## Al2Ti5C2N [#166]
r2SCAN results
volume: 12.9 Å³ per atom

## GaNH2F2 [#44]
HSE06+D3 results
volume: 10.4 Å³ per atom

## fluorite-type In2Pt
r2SCAN+rVV10 results
volume: 21.6 Å³ per atom
experiment: volume = 21.48 Å³/atom (diffraction)

## Zn3Cd12Hg2La2 [#12]
r2SCAN results
volume: 21.6 Å³ per atom

## lithium molybdate(IV) [#12]
r2SCAN+U results
volume: 9.3 Å³ per atom

## Ti4LiSi4 [#6]
r2SCAN results
volume: 14.7 Å³ per atom

## KAu(BrO3)4 [P1]
r2SCAN results
volume: 16.8 Å³ per atom

## MgCu3S8 [#12]
r2SCAN results
volume: 17.1 Å³ per atom

## Sr3Ca2Ge3 [I4cm]
r2SCAN results
volume: 30.6 Å³ per atom

## HgCu4RbP2 [#139]
r2SCAN results
volume: 24.5 Å³ per atom

## Pd2Li3H2F [#139]
r2SCAN results
volume: 9.7 Å³ per atom

## CoWP [#62]
r2SCAN results
volume: 11.9 Å³ per atom

## SnMgLu [#139]
r2SCAN+rVV10 results
volume: 24.1 Å³ per atom

## InNi5Ge [#123]
r2SCAN results
volume: 12.8 Å³ per atom

## BiLiSe2 [#141]
r2SCAN+rVV10 results
volume: 24.1 Å³ per atom

## Bi2PbCa [#123]
r2SCAN+rVV10 results
volume: 30.1 Å³ per atom

## SrIrSi [P4/nmm]
r2SCAN+rVV10 results
volume: 23.8 Å³ per atom

## KH2PO4 [Fdd2]
r2SCAN results
volume: 12.1 Å³ per atom
experiment: volume = 11.85 Å³/atom (diffraction)

## BaNa2K2Sb2 [#187]
r2SCAN+rVV10 results
volume: 35.3 Å³ per atom

## Li2As [#190]
r2SCAN results
volume: 15.6 Å³ per atom

## rubidium dititanate [#12]
r2SCAN results
volume: 16.6 Å³ per atom

## In3Ac4 [#220]
PBE results
volume: 38.0 Å³ per atom

## Au4PtCa3 [#174]
r2SCAN results
volume: 22.1 Å³ per atom

## GaMgCl3 [#160]
r2SCAN+rVV10 results
volume: 24.2 Å³ per atom

## RhBO3 [#182]
r2SCAN results
volume: 9.2 Å³ per atom

## Na2CaC2O6 [#1]
PBEsol results
volume: 12.2 Å³ per atom
experiment: Na2CaC2O6 (Pbca): volume = 12.20 Å³/atom (296 K, diffraction)

## bismuth sulfochloride [#62]
optB86b-vdW results
volume: 26.8 Å³ per atom
experiment: volume = 25.79 Å³/atom (diffraction)

## Al2RhMn [#123]
r2SCAN results
volume: 13.4 Å³ per atom

## RuY2Ge2 [#12]
r2SCAN results
volume: 20.6 Å³ per atom

## Lu2SrS4 [#62]
r2SCAN results
volume: 23.4 Å³ per atom

## Y2NdO3Br3 [#129]
r2SCAN results
volume: 21.6 Å³ per atom

## Hg5ZrMg3 [#160]
r2SCAN+rVV10 results
volume: 21.6 Å³ per atom